Simulation summary

Ga3AlSb4 (Amm2) / PET-MAD-S 1.6 (machine-learned potential) / energy of formation -0.2 eV/atom
S1 Te1 Zn2 (P-4m2, tetragonal) / GGA-PBE / mean electron mass 0.13 m_e
Cd1 Hg1 S2 (P3m1, trigonal) / PET-OMat-S (machine-learned potential) / energy of formation -0.4 eV/atom
Mo1 S4 W1 (P-6m2, hexagonal) / GGA-PBE / mean electron mass 0.56 m_e
diindium tritelluride, sheet, bilayer, 0° twist, Te atop In / rVV10 / work function 5.4 eV
cubic perovskite barium titanium oxide / GGA-PBEsol / volume 13 Å³/atom; vs measured: volume 13.61 Å³/atom (diffraction)
S1 Se1 W1, sheet, bilayer, 0° twist, Se atop W / PBE+D3(BJ) (remark: doubtful) / electron affinity 4.7 eV
Nb1 Sb1 Te8 (P4/m, tetragonal), (2+2) SL / PET-OMat-S (machine-learned potential) / energy of formation -0.1 eV/atom
MoTe2, sheet / rev-vdW-DF2 / ionization energy 5.1 eV
Cd1 Cl1 H1 O1 (P6_3mc, hexagonal) / r²SCAN / mean electron mass 0.33 m_e
ScSbSe2Te, sheet, two layers, parallel, Te over Sb / revTPSS (remark: doubtful) / work function 3.9 eV
TiSnS2Te2 (P3m1) / LDA (remark: doubtful: it includes the strain energy of another functional's geometry) / energy of formation -0.7 eV/atom
Hf1 O6 Pb2 Zr1 (P4mm, tetragonal), (1+1) SL / GGA-PBEsol / density 9.115 g/cm³ / mean distance to the nearest neighbour 2.134 Å / lattice constant a 4.107 Å / lattice constant c 8.425 Å / mean distance from Hf to its 6 nearest neighbours 2.077 Å / mean distance from Zr to its 6 nearest neighbours 2.092 Å
C2 N2 Nb1 Ta1 W2 (Pm, monoclinic), (2+2) SL / r²SCAN / density 13.50 g/cm³ / mean distance to the nearest neighbour 2.209 Å / lattice constant a 5.872 Å / lattice constant b 2.859 Å / lattice constant c 10.16 Å / β of the conventional cell 90.00 °
MnFe2Ni (Pmmm) / vdW-DF-cx / density of states within about 0.4 eV of the Fermi level 1.242 states/eV per atom / spin polarisation near the Fermi level -2.22 % / largest spin moment on one atom 2.775 μB
Pb2HfTiN4 (Pmc21), 2 + 2 superlattice / GGA-PBEsol / hole mass (harmonic mean over directions) 0.605 m_e / shear modulus (Hill average) 35.15 GPa / Young's modulus (Hill average) 92.22 GPa / Poisson's ratio (Hill average) 0.312 / longitudinal speed of sound in a polycrystal 3.849 km/s / transverse speed of sound in a polycrystal 2.012 km/s
O4 Si1 Sn1 (F-43m, cubic) / rigid-ion Morse (force field) / volume 23 Å³/atom
Bi1 Cu1 Mn2 Ni1 Sb1 (P-4m2, tetragonal), (2+2) SL / SevenNet-0 (machine-learned potential) / elastic constant C44 20.90 GPa
Fe2 Ni1 Pt1 (P4/mmm, tetragonal), (1+1) SL / PBEsol+SOC / calculated band gap 0.0 eV
Bi1 Sb1 Se3, sheet, 180°-twisted bilayer, Se-on-Se stacking / LDA / ionization energy 5.7 eV
TaNb3C2N2 (Pmm2), 1 + 1 superlattice / GGA-PBE / mean distance from C to its 6 nearest neighbours 2.222 Å
K4Cl2IBr (P2/m), 3 + 3 superlattice / LDA (remark: doubtful) / hole mass (harmonic mean over directions) 1.832 m_e
Pt3As (I4/mmm) / PET-OMat-S (machine-learned potential) / volume 16 Å³/atom
Mo1 S1 Se1, sheet / LDA (remark: doubtful) / ionization energy 5.5 eV
Hg1 Pb1 Te2, sheet, 2L, parallel orientation, Te eclipsing Te / r2SCAN+D3(BJ) (remark: doubtful) / ionization energy 5.3 eV
Ga1 In1 S1 Se1, sheet, 180°-twisted bilayer with Se in the hollow position / revPBE+D3(BJ) / calculated smallest direct gap 1.294 eV
platinum(IV) oxide, sheet, 2L, parallel orientation, O eclipsing O / MACE-MPA-0+D3(BJ) (machine-learned potential) / binding energy of the two layers 0.437 J/m²
Bi1 Sb1 Se1 Te2, sheet, 2L, parallel orientation, Te eclipsing Te / PBE+D3 / calculated band gap 0.6 eV
Pd1 Rh1 (R-3m, rhombohedral), (1+1) SL / CHGNet 0.3.0 (machine-learned potential) / volume 15 Å³/atom
platinum ditelluride, sheet / HSE06@PBE / electron affinity 3.9 eV
Sb2 Sn1 Te4, sheet / rVV10 / lattice constant a 4.402 Å / mean distance to the nearest neighbour 3.111 Å / height between the outermost atoms 11.30 Å
Se1 Te1 W1, sheet / r2SCAN+rVV10 (remark: doubtful) / ionization energy 5.5 eV